Computed values

Calculations on Te substituting for As (next to 2 Ga and 2 In) in In2GaAlAs4 in P-4m2 (1 in 16) with r2SCAN yield a lattice constant a of 4.201 Å, a lattice constant c of 11.87 Å, a mean distance from the doped site to its 4 nearest neighbours of 2.798 Å and a change in volume per atom of 2.649 %.

With r2SCAN, we obtain for Fe incorporated on the Ir sublattice (FeIr) in CaIr₂Ge₂ in I4/mmm (1 out of 10) a lattice constant a of 4.152 Å, a lattice constant c of 10.31 Å, a mean distance from the doped site to its 4 nearest neighbours of 2.342 Å and a change in volume per atom of -0.865 %.

With r2SCAN, we obtain for C incorporated on the O sublattice (CO) (next to 2 Mo and 1 Ni) in wolframite-type nickel(II) molybdate (1 out of 32) (remark: not the ground state) a lattice constant a of 4.573 Å, a lattice constant b of 5.684 Å, a lattice constant c of 4.910 Å and a change in volume per atom of 1.317 %.

With r2SCAN, we obtain for Mg incorporated on the Pd sublattice (MgPd) in Pd₂B in Pnnm (1 out of 16) a lattice constant a of 4.648 Å, a lattice constant b of 5.253 Å, a lattice constant c of 3.160 Å, a mean distance from the doped site to its 3 nearest neighbours of 2.408 Å and a change in volume per atom of 1.319 %.

Calculations on RuCuZn₂ in P4/mmm with r2SCAN yield a lattice constant a of 3.966 Å and a lattice constant c of 3.295 Å.

With HSE06+D3, we obtain for ZrSnS₃Se in Pmn2₁ a lattice constant a of 3.684 Å, a lattice constant b of 6.480 Å, a lattice constant c of 12.31 Å, a density of 4.350 g/cm³, a mean distance to the nearest neighbour of 2.565 Å and a mean spacing of the layers of 6.158 Å.

With r2SCAN, we obtain for Ga₇As₅Sb₂ in Imm2 a lattice constant a of 4.109 Å, a lattice constant b of 28.75 Å and a lattice constant c of 5.782 Å.

Calculations on Bi incorporated on the Ag sublattice (BiAg) in Ti₂Ag in I4/mmm (1 out of 9) with r2SCAN yield a lattice constant a of 2.923 Å, a lattice constant c of 12.24 Å, a mean distance from the doped site to its 12 nearest neighbours of 2.983 Å and a change in volume per atom of 2.005 %.

With r2SCAN, we obtain for Nb incorporated on the Si sublattice (NbSi) in fluorite-type cobalt disilicide in Fm3̄m (1 out of 16) a lattice constant a of 5.367 Å, a mean distance from the doped site to its 4 nearest neighbours of 2.354 Å and a change in volume per atom of 2.972 %.

Calculations on La incorporated on the Sr sublattice (LaSr) in Sr₂TiRuO₆ in Fm3̄m (1 out of 8) with r2SCAN yield a lattice constant a of 7.837 Å, a mean distance from the doped site to its 12 nearest neighbours of 2.732 Å and a change in volume per atom of 0.200 %.

With r2SCAN, we obtain for TiPt₂Al₄ in R3̄m a lattice constant a of 4.277 Å, a lattice constant c of 20.90 Å, a density of 8.217 g/cm³, a mean distance to the nearest neighbour of 2.554 Å and a shortest distance between two atoms of 2.524 Å.

With r2SCAN, we obtain for Nb substituting for Pt in PtS in P42/mmc (1 in 16) a lattice constant a of 3.505 Å, a lattice constant c of 6.134 Å, a mean distance from the doped site to its 4 nearest neighbours of 2.480 Å and a change in volume per atom of 0.900 %.

With PBEsol, we obtain for Cs₃Rb₃Bi₂ in P3m1 a lattice constant a of 6.437 Å, a lattice constant c of 11.72 Å, a density of 4.235 g/cm³, a mean distance to the nearest neighbour of 3.801 Å and a shortest distance between two atoms of 3.717 Å.

With r2SCAN+D3(BJ), we obtain for I incorporated on the Se sublattice (ISe) in 2H-niobium(IV) selenide in P6₃/mmc (1 out of 16) a lattice constant a of 3.474 Å, a lattice constant c of 13.05 Å, a mean distance from the doped site to its 3 nearest neighbours of 2.856 Å and a change in volume per atom of 2.147 %.

With r2SCAN, we obtain for NbAuAl in P6̄m2 a lattice constant a of 4.386 Å, a lattice constant c of 3.037 Å, a density of 10.40 g/cm³, a mean distance to the nearest neighbour of 2.672 Å and a shortest distance between two atoms of 2.532 Å.

With r2SCAN, we obtain for C substituting for N (next to 2 Ga and 2 In) in In3Ga2AlN6 in P2 (1 in 12) a lattice constant a of 4.754 Å, a lattice constant b of 4.729 Å, a lattice constant c of 7.486 Å, a mean distance from the doped site to its 4 nearest neighbours of 2.082 Å and a change in volume per atom of 0.854 %.

With r2SCAN, we obtain for O substituting for N in Ti2N in P-3m1 (1 in 9) a lattice constant a of 2.988 Å, a lattice constant c of 4.775 Å, a mean distance from the doped site to its 6 nearest neighbours of 2.123 Å and a change in volume per atom of -0.260 %.

Calculations on Sb substituting for Sn (site 4 of 5) in Sn5Ge3Si4 in P3m1 (20% Sb) with r2SCAN yield a lattice constant a of 4.169 Å, a lattice constant c of 21.47 Å, a mean distance from the doped site to its 4 nearest neighbours of 2.751 Å and a change in volume per atom of 1.535 %.

Calculations on Si incorporated on the Ga sublattice (SiGa) (next to 1 P and 3 Sb) in InGa₄P₂Sb₃ in Cm (1 out of 12) with r2SCAN yield a lattice constant a of 7.193 Å, a lattice constant b of 21.23 Å, a lattice constant c of 4.228 Å, a mean distance from the doped site to its 4 nearest neighbours of 2.527 Å and a change in volume per atom of -0.182 %.

Calculations on SrCu2Si2 in I4/mmm with r2SCAN yield a lattice constant a of 4.170 Å and a lattice constant c of 9.915 Å. As measured, SrCu2Si2 (I4/mmm) has a = 4.2, c = 10 Å (diffraction).

With r2SCAN, we obtain for F incorporated on the C sublattice (FC) in silver tetracyanoborate in P4̄3m (1 out of 12) a lattice constant a of 5.742 Å, a mean distance from the doped site to its nearest neighbour of 1.326 Å and a change in volume per atom of -0.381 %.

Calculations on Zn incorporated on the Co sublattice (ZnCo) in PtCoO₂ delafossite (1 out of 7) with r2SCAN yield a lattice constant a of 2.831 Å, a lattice constant c of 17.92 Å, a mean distance from the doped site to its 6 nearest neighbours of 2.001 Å and a change in volume per atom of 1.372 %.

Calculations on Ag incorporated on the Al sublattice (AgAl) in chalcopyrite copper aluminium disulphide (1 out of 10) with r2SCAN yield a lattice constant a of 5.315 Å, a lattice constant c of 10.53 Å, a mean distance from the doped site to its 4 nearest neighbours of 2.465 Å and a change in volume per atom of 1.223 %.

Calculations on Ga₈TeSe₅S₂ in P3m1 with r2SCAN+D3(BJ) yield a lattice constant a of 3.754 Å and a lattice constant c of 32.13 Å.